PBEsol gives a neutral native Te interstitial ($\mathrm{Te_{i}}$) in MoReS$_{3}$Te (P3m1) (24-atom cell) an electronic density of states near the Fermi level (within about 0.4 eV) of 0.224 states/eV per atom.
r2SCAN predicts that C substituting for O in Hf6O (P-31c) (12.5% C) has an electronic density of states near the Fermi level (within about 0.4 eV) of 0.517 states/eV per atom.
PBE predicts that Hg3SnS4 (Cmmm) has an electronic density of states near the Fermi level (within about 0.4 eV) of 0.234 states/eV per atom and a max. Γ phonon freq. (computed cell) of 220.7 1/cm.
r2SCAN predicts that CsRbAgBiBr$_{6}$ (P4mm) (remark: doubtful) has an electronic density of states near the Fermi level (within about 0.4 eV) of 0.095 states/eV per atom.
PBEsol predicts that P substituting for C in TiTaC2 (R-3m) (1 in 14) has an electronic density of states near the Fermi level (within about 0.4 eV) of 0.310 states/eV per atom.
PBEsol gives Zr3Ta3Al2C4 (P-3m1) an electronic density of states near the Fermi level (within about 0.4 eV) of 0.308 states/eV per atom.
PBEsol predicts that a neutral native Fe interstitial ($\mathrm{Fe_{i}}$) in Fe (Fm$\bar{3}$m) (27-atom cell) (remark: doubtful) has an electronic density of states near the Fermi level (within about 0.4 eV) of 1.347 states/eV per atom, a spin polarization near the Fermi level of -4.89 %, a net spin magnetic moment per cell of 4.43 Bohr magnetons and a largest atomic spin magnetic moment of 1.816 Bohr magnetons.
PBEsol predicts that a neutral native Si interstitial ($\mathrm{Si_{i}}$) in LaYSi (I4/mmm) (30-atom cell) has an electronic density of states near the Fermi level (within about 0.4 eV) of 0.969 states/eV per atom.
PBE predicts that an Ag substitutional on Zn ($\mathrm{Ag_{Zn}}$) in NiZnSn$_{2}$ (P$\bar{3}$m1) (under -2% of biaxial strain in the (0001) plane, 16.7% Ag) has an electronic density of states near the Fermi level (within about 0.4 eV) of 0.394 states/eV per atom.
r2SCAN+rVV10 predicts that RuIr (P4/mmm) (remark: doubtful) has an electronic density of states near the Fermi level (within about 0.4 eV) of 0.883 states/eV per atom and an alloy formation energy referenced to the Fm$\bar{3}$m phases of iridium and ruthenium of -81.62 meV atom⁻¹.
LDA gives neutral O in an interstitial position ($\mathrm{O_{i}}$) in TaNbCo$_{6}$ (P$\bar{6}$m2) (24-atom cell) an electronic density of states near the Fermi level (within about 0.4 eV) of 1.088 states/eV per atom.
r2SCAN gives A15 Nb$_{3}$Sn (Pm$\bar{3}$n) an electronic density of states near the Fermi level (within about 0.4 eV) of 1.123 states/eV per atom.
WC predicts that BaAlSi (P$\bar{6}$m2) has an electronic density of states near the Fermi level (within about 0.4 eV) of 0.543 states/eV per atom.
PBEsol predicts that an Au substitutional on Pd ($\mathrm{Au_{Pd}}$) (site 2 of 3) in Y$_{3}$Pd$_{4}$ (R$\bar{3}$) (1 in 16) has an electronic density of states near the Fermi level (within about 0.4 eV) of 0.548 states/eV per atom.
r2SCAN predicts that a Co substitutional on Si ($\mathrm{Co_{Si}}$) in Ni$_{2}$GeSi (Pmc2$_{1}$) (25% Co) has an electronic density of states near the Fermi level (within about 0.4 eV) of 0.346 states/eV per atom, a spin polarization near the Fermi level of -14.25 %, a net spin magnetic moment per cell of 2.232 Bohr magnetons and a largest atomic spin magnetic moment of 1.984 Bohr magnetons.
PBEsol predicts that Ti$_{2}$MoSi$_{6}$ (C222) has an electronic density of states near the Fermi level (within about 0.4 eV) of 0.313 states/eV per atom.
r2SCAN gives a Sn substitutional on Al ($\mathrm{Sn_{Al}}$) (site 2 of 2) in Al$_{4}$Zr$_{2}$C$_{5}$ (R$\bar{3}$m) (8.33% Sn) an electronic density of states near the Fermi level (within about 0.4 eV) of 0.123 states/eV per atom.
PBE+D3(BJ) predicts that Ga substituting for Au in Au (Fm-3m) (12.5% Ga) (remark: doubtful: the k-mesh, or the interpolation on it, may be too coarse) has an electronic density of states near the Fermi level (within about 0.4 eV) of 0.320 states/eV per atom.
TPSS gives a neutral Si vacancy ($\mathrm{V_{Si}}$) in Mn$_{2}$FeSi (Fm$\bar{3}$m) (32-atom cell) (remark: not the ground state) an electronic density of states near the Fermi level (within about 0.4 eV) of 0.941 states/eV per atom, a spin polarization near the Fermi level of 9.91 %, a net spin magnetic moment per cell of 22.43 Bohr magnetons and a largest atomic spin magnetic moment of 1.918 Bohr magnetons.
WC predicts that a Hf substitutional on Ca ($\mathrm{Hf_{Ca}}$) in CaPd$_{2}$Ge$_{2}$ (I4/mmm) (1 in 5) has an electronic density of states near the Fermi level (within about 0.4 eV) of 0.520 states/eV per atom.
optB88-vdW gives Ti$_{4}$NbReIr$_{2}$ (R$\bar{3}$m) an electronic density of states near the Fermi level (within about 0.4 eV) of 0.642 states/eV per atom.
PW91 predicts that fcc Co has an electronic density of states near the Fermi level (within about 0.4 eV) of 1.161 states/eV per atom, a spin polarization near the Fermi level of -66.56 % and a largest atomic spin magnetic moment of 1.662 Bohr magnetons. When Co (cubic close-packed (fcc), nanocrystalline, Fm-3m) is measured, the ordered moment is 1.8 μB (film, 21.6 nm, for Co, 300 K, SQUID magnetometry).
PBE gives a neutral Ru-on-Ir antisite (site 1 of 2) in RuIr3O8 (Cmmm) (24-atom cell) an electronic density of states near the Fermi level (within about 0.4 eV) of 0.509 states/eV per atom.
RPBE gives an atomically thin sheet of NbV$_{3}$S$_{4}$Se$_{4}$ an electronic density of states near the Fermi level (within about 0.4 eV) of 0.568 states/eV per atom, a spin polarization near the Fermi level of 26.90 % and a largest atomic spin magnetic moment of 0.975 Bohr magnetons.
PBEsol predicts that In substituting for Si (next to 6 Ni and 3 Pd) in Pd3Ni3GeSi2 (P-6) (25% In) has an electronic density of states near the Fermi level (within about 0.4 eV) of 0.372 states/eV per atom.
r2SCAN gives HfGeSi (F222) an electronic density of states near the Fermi level (within about 0.4 eV) of 0.289 states/eV per atom.
r2SCAN gives AgCuAl2 (Pmmm) an electronic density of states near the Fermi level (within about 0.4 eV) of 0.297 states/eV per atom.
PBEsol gives In substituting for Pb in MgAu2PbSn2 (R3m) (1 in 4) an electronic density of states near the Fermi level (within about 0.4 eV) of 0.380 states/eV per atom.
PBEsol predicts that In$_{2}$SnPb (I$\bar{4}$2d) has an electronic density of states near the Fermi level (within about 0.4 eV) of 0.542 states/eV per atom.
PBEsol predicts that a Ga substitutional on Sn ($\mathrm{Ga_{Sn}}$) (next to 2 Si and 2 Sn) in SiSn (I$\bar{4}$m2) (6.67% Ga) has an electronic density of states near the Fermi level (within about 0.4 eV) of 0.172 states/eV per atom.
PBE gives a neutral Cs vacancy ($\mathrm{V_{Cs}}$) in CsTeSeO$_{6}$ (Imma) (36-atom cell) an electronic density of states near the Fermi level (within about 0.4 eV) of 0.102 states/eV per atom.
PBE gives a Zn substitutional on Al ($\mathrm{Zn_{Al}}$) in Mo$_{4}$Al$_{2}$CN (P$\bar{3}$m1) (12.5% Zn) (remark: doubtful: the cells may differ in a second way, such as a distortion that only some of them made, so their differences needn't come from the stated change) an electronic density of states near the Fermi level (within about 0.4 eV) of 0.703 states/eV per atom.